With PET-OMat-S (machine-learned potential), we obtain for Co2 Mn1 (P-3m1) (remark: without LO-TO splitting) a highest zone-center phonon of 313 cm⁻¹.
With PET-OMAD-S (machine-learned potential), we obtain for ScZnAlO4 (R3m) (+2% biaxial strain in the (0001) plane, other dimensions held) an energy relative to the unstrained cell of 10.53 meV/atom and a mean in-plane stress, positive in tension of 7.460 GPa.
With Stillinger-Weber (force field), we obtain for Se1 Te1 Zn2 (R3m) (remark: without LO-TO splitting) a highest zone-center phonon of 314 cm⁻¹.
With PBE, we obtain for Be1 Se1 Te1 Zn1 (P3m1) (biaxially strained by +1.5% in the (0001) plane) (remark: doubtful) a static dielectric constant of 9.8.
Calculations on Cu2InScO4 (P-3m1) with PBEsol yield a formation energy of -1.81 eV per atom.
Calculations on Co1 Ni1 Si4 (P4/mmm) (under uniaxial strain of -1.5% in the [100] direction) with MACE-MPA-0 (machine-learned potential) yield a volume of 13.1 Å³ per atom.
Calculations on BN (P-6m2) with GFN1-xTB (tight binding) yield a volume of 9.3 Å³ per atom. Measurements on BN (F-43m) find a volume of 5.91 Å³/atom (diffraction).
Calculations on Fe1 Se1 (P63/mmc) with rev-vdW-DF2 (remark: doubtful) yield an energy relative to the P4/nmm structure of 162.4 meV/atom.
With LDA, we obtain for Ge2In2STe4 (Cm) a formation energy of -0.18 eV per atom.
With r2SCAN+rVV10, we obtain for Se1 Zn1 (P4/nmm) a volume of 22.2 Å³ per atom. Experimentally, Se1 Zn1 (F-43m) has a volume of 22.76 Å³/atom (diffraction).
Calculations on Sn2Mo3Ge5 (I-4m2) with SCAN yield a formation energy of 0.57 eV per atom.
With r2SCAN, we obtain for Cl1 H2 Li1 O1 (Cmcm) (biaxially strained by -0.75% in the (100) plane) (remark: without LO-TO splitting) a highest zone-center phonon of 3515 cm⁻¹.